DFT results

Rb$_{3}$CuAg$_{2}$P$_{2}$ (C2/m) was studied in r²SCAN, where its E$_{form}$ equals -0.40 eV atom⁻¹.

Within r²SCAN, beta-bismuth niobate is found to have a high-frequency dielectric constant ε$_{∞}$ of 5.74, a minimum optical vibrational frequency of 48 1/cm, a wavenumber of the highest vibrational mode at the Brillouin zone center with TO–LO splitting of 885 1/cm, a maximum principal refractive index n$_{max}$ of 2.46 and a maximum principal-axis Born charge Z* for Nb of 8.03 e.

Within rev-vdW-DF2, Zr$_{2}$CBr$_{2}$ MXene is found to have a magnetic moment per atom of 0.00 μ_B/atom.

Within r²SCAN, AgHS (R3m) is found to have a V/N of 17.3 Å3/atom.

TmZn$_{5}$ (P6/mmm) was studied in r²SCAN, where its density equals 8.48 g/cm^3, its E$_{hull}$ (compound itself excluded from the hull) equals 3 meV/atom and its DOS(E$_{F}$) equals 0.28 per eV per atom.

D019 ZrNi3 (P63/mmc) was studied in r²SCAN, where its V/N equals 12.8 Å3/atom. When it is measured, the volume is 13.27 Å³/atom (diffraction).

Within r²SCAN, Sr2TlN (Cmcm) is found to have a bandwidth of hyperbolic dispersion of 1.57 eV, a CIELAB chroma C*$_{ab}$ of 8, a color coordinate L* of 66, a CIELAB red–green component of 7, a b* value of -4 and a lowest principal plasma energy of 0.81 eV.

Within r²SCAN, Cs$_{3}$AuGe$_{4}$ (Pmmn) is found to have a V/N of 36.8 Å3/atom. As measured, it has a volume of 35.69 Å³/atom (diffraction).

Within DD-RSH-CAM with spin-orbit coupling, Mg3AsBr3 perovskite is found to have a theoretical E$_{g}$^dir − E$_{g}$ (DD-RSH-CAM) of 0.07 eV.

Within r²SCAN, BaSiN$_{2}$ (Cmce) is found to have a density of 5.27 g/cm^3, an E$_{hull}$ (compound itself excluded from the hull) of -133 meV/atom and a cohesive energy of the solid of 5.44 eV atom⁻¹.

lutetium oxyiodide (Cmcm) was studied in r2SCAN+D4, where its total (electronic + ionic) dielectric constant equals 7.7.

Within HSE, Li4WO5 (I4/m) is found to have a theoretical band-gap energy of 4.16 eV. Experiment gives Li4WO5 (P-1) a band gap of 4.12 eV (powder, UV-Vis diffuse reflectance).

Na3BN2 (P42/mnm) was studied in r2SCAN+rVV10, where its magnetic moment per atom equals 0.00 μ_B/atom.

CaAuI (P4/nmm) was studied in optB86b-vdW, where its E$_{form}$ equals -1.08 eV atom⁻¹.

Within r²SCAN, CaPt$_{3}$P (P4mm) is found to have an E$_{form}$ of -0.97 eV atom⁻¹.

Within r2SCAN+rVV10, Na2LiGa3Te6 (I-42d) is found to have a density of 4.42 g/cm^3, an E$_{hull}$ (compound itself excluded from the hull) of 33 meV/atom and a cohesive energy of the solid of 3.01 eV atom⁻¹.